| formula | symmetry | case | method | remark | calculated smallest direct gap [eV] | lab value |
|---|---|---|---|---|---|---|
| Al4GeO8 | #12 | in the Ga4GeO8 lattice | HSE06@PBE | - | 4.954 | - |
| Sn2PtS5Se | #156 | - | GW (G₀W₀@PBE) | - | 1.888 | - |
| Sc2InAlO6 | R3 | at 6 GPa | GW (G₀W₀@PBEsol) | - | 5.840 | - |
| InGaSSe | #156 | +3% biaxial strain in (0001), no Poisson relaxation | LDA | doubtful: the gap is so narrow that the bands may be crossed or inverted | 0.169 | - |
| In5Al3N8 | #12 | biaxial ε∥ = -0.5%, (010) plane | SCAN | - | 1.802 | - |
| Zr4SSe7 | #6 | in the Sn4SSe7 lattice | r2SCAN+D3(BJ) | - | 0.786 | - |
| Y2O2Te | #139 | +2% biaxial strain in (001), no Poisson relaxation | GW (G₀W₀@PBE) | - | 3.224 | - |
| Rb5CuSe3 | #189 | +3% biaxial strain in (11-20), no Poisson relaxation | HSE06 | - | 1.252 | - |
| In3GaTeSe3 | #156 | - | GW (G₀W₀@PBE) | - | 0.539 | - |
| zinc-blende SiGe | - | - | B3LYP | - | 2.967 | - |
| AlB2N3 | #42 | 1.5 GPa | HSE06@PBE | - | 3.632 | - |
| hydrophilite (CaCl2) | - | - | GW (G₀W₀@PBE) | doubtful: the cell may not be fully relaxed | 8.556 | band gap = 10.5 eV (single crystal, XPS and quantum yield) |
| orthorhombic GeSe | - | - | HSE06 | - | 1.481 | smallest direct gap = 1.15 eV (single crystal, room-temperature absorption) |
| GaAl2As3 | #44 | - | PBE+D3(BJ) | - | 1.395 | - |
| WMoS2Se2 | #156 | biaxial ε∥ = -1.5%, (0001) plane | HSE06 | - | 2.229 | WMoS2Se2 (alloy, P63/mmc): optical gap = 1.74 eV (nanostructure, UV-Vis absorbance) |
| MoS3 | - | 2D sheet, in-plane εxx = εyy = -0.5% | PBEsol | doubtful: the cell may not be fully relaxed | 0.871 | - |
| Cd2HgS2Se | #156 | biaxial ε∥ = +1.6%, (0001) plane | PBE | - | 0.172 | - |
| Ga3P2As | #156 | - | r2SCAN+D3(BJ) | - | 1.754 | - |
| rock-salt LiBr | #225 | - | HSE06@PBE | - | 6.162 | band gap = 7.6 eV (rock salt, mostly low-temperature values) |
| Al3NP2 | #156 | - | r2SCAN | - | 0.589 | - |
| SnHf2O6 | #21 | - | HSE06@PBE | - | 5.399 | - |
| Ag2HgGeS4 | #82 | - | PBE+D3(BJ) | - | 0.451 | - |
| Zn3SO2 | #36 | - | HSE06@PBE | - | 2.681 | - |
| Sr3Ti2SnO9 | #123 | -2.4% [001] uniaxial strain, lateral dimensions fixed | PBE | - | 2.316 | - |